formula  symmetry  case  theory  remark  result  measured
LaYPt₄Ga₄  P4mm, no. 99  -  r²SCAN  doubtful  density of states at the Fermi level 0.577 states/eV per atom  -
ordered Zr₀.₅Ti₀.₅H₂  C2/m, no. 12  biaxially strained by -1% in the (001) plane  GGA-PBE  -  density of states at the Fermi level 0.321 states/eV per atom; energy relative to the unstrained cell 0.750 meV/atom; mean in-plane stress, positive in tension -1.166 GPa  -
TiCoCu2  P4mm  at 3 GPa  GGA-PBE  -  density of states at the Fermi level 0.459 states/eV per atom  -
PdNi  R3̄m, no. 166  biaxially strained by -0.75% in the (0001) plane  GGA-PBE  -  density of states at the Fermi level 1.663 states/eV per atom; mean Fermi velocity 2.893 10⁵ m/s; spin polarisation near the Fermi level -82.17 %; largest spin moment on one atom 0.856 μB; energy relative to the unstrained cell 1.587 meV/atom; mean in-plane stress, positive in tension -2.543 GPa  -
ordered Ta₀.₅Nb₀.₅C  P6̄m2, no. 187  -  GGA-PBEsol  doubtful  density of states at the Fermi level 0.491 states/eV per atom; mean Fermi velocity 5.610 10⁵ m/s  -
La₂CoTiO₆  Fm3̄m, no. 225  -  r²SCAN  -  density of states at the Fermi level 0.485 states/eV per atom; spin polarisation near the Fermi level -100 %; largest spin moment on one atom 2.537 μB  La2CoTiO6 (P21/c): ordered moment = 2.88 μB (for Co, 1.5 K, neutron powder diffraction)
tetragonal BaNi₂As₂  I4/mmm, no. 139  biaxially strained by +1.5% in the (001) plane  DFT-LDA  -  density of states at the Fermi level 0.719 states/eV per atom; energy relative to the unstrained cell 2.966 meV/atom; mean in-plane stress, positive in tension 1.567 GPa  -
rock-salt TiN  -  +1% [001] uniaxial strain  DFT-LDA  -  density of states at the Fermi level 0.395 states/eV per atom; mean Fermi velocity 7.500 10⁵ m/s; energy relative to the unstrained cell 1.869 meV/atom; uniaxial stress, positive in tension 6.214 GPa  -
Ti2Fe4SnC  P4/mmm  at 10 GPa  GGA-PBE  -  density of states at the Fermi level 0.208 states/eV per atom  -
CdAuP₃  C2/m, no. 12  biaxially strained by -1% in the (010) plane  WC  -  density of states at the Fermi level 0.222 states/eV per atom; energy relative to the unstrained cell 1.337 meV/atom; mean in-plane stress, positive in tension -1.113 GPa  -
Pd₃Zn₃Al₂  Pmm2, no. 25  under 12 GPa  GGA-PBEsol  -  density of states at the Fermi level 0.277 states/eV per atom  -
Mn3Pt  P63/mmc  +4.5% uniaxial strain along [1-100], other dimensions held  r²SCAN  -  density of states at the Fermi level 0.465 states/eV per atom  -
Sr₂NbSnO₆  P4/mmm, no. 123  under 12 GPa  rev-vdW-DF2  -  density of states at the Fermi level 0.409 states/eV per atom  -
PbSiGe2  P3m1  on the lattice of SnSiGe2  r²SCAN  -  density of states at the Fermi level 0.170 states/eV per atom; mean Fermi velocity 3.869 10⁵ m/s  -
Al₂PBi  R3̄m, no. 166  biaxially strained by +2.4% in the (0001) plane  GGA-PBEsol  -  density of states at the Fermi level 0.416 states/eV per atom; mean Fermi velocity 9.331 10⁵ m/s; energy relative to the unstrained cell 8.835 meV/atom; mean in-plane stress, positive in tension 2.754 GPa  -
WReO6  -  sheet  GGA-PBEsol  -  density of states at the Fermi level 0.261 states/eV per atom  -
MnFeBr₄  -  2D form, uniaxial strain εyy = +1%, y in-plane and ⊥ shortest lattice vector  DFT-LDA  -  density of states at the Fermi level 1.081 states/eV per atom; spin polarisation near the Fermi level -99.98 %; largest spin moment on one atom 4.323 μB  -
BaSrTa2O6  Amm2  -  PW91  doubtful  density of states at the Fermi level 0.256 states/eV per atom  -
NiAg  P6̄m2, no. 187  -  GGA-PBEsol  -  density of states at the Fermi level 0.892 states/eV per atom; mean Fermi velocity 3.433 10⁵ m/s  -
Sn₂Ga₂Te₅  P3̄m1, no. 164  -  rVV10  doubtful  density of states at the Fermi level 0.524 states/eV per atom  -
Ru₃Rh₂Al₅  P4/mmm, no. 123  (100) in-plane biaxial strain of +2%, no out-of-plane cell relaxation  vdW-DF-cx  doubtful: the k-mesh, or the interpolation on it, may be too coarse  density of states at the Fermi level 0.583 states/eV per atom  -
Sr₂ZrVO₆  P4/mmm, no. 123  -  r²SCAN  -  density of states at the Fermi level 0.200 states/eV per atom; spin polarisation near the Fermi level 100 %; largest spin moment on one atom 0.810 μB  -
PdAg₂  Immm, no. 71  -  GGA-PBE  -  density of states at the Fermi level 0.302 states/eV per atom; mean Fermi velocity 9.960 10⁵ m/s  -
PbGe  F-43m  at 4 GPa  r²SCAN  -  density of states at the Fermi level 0.108 states/eV per atom  -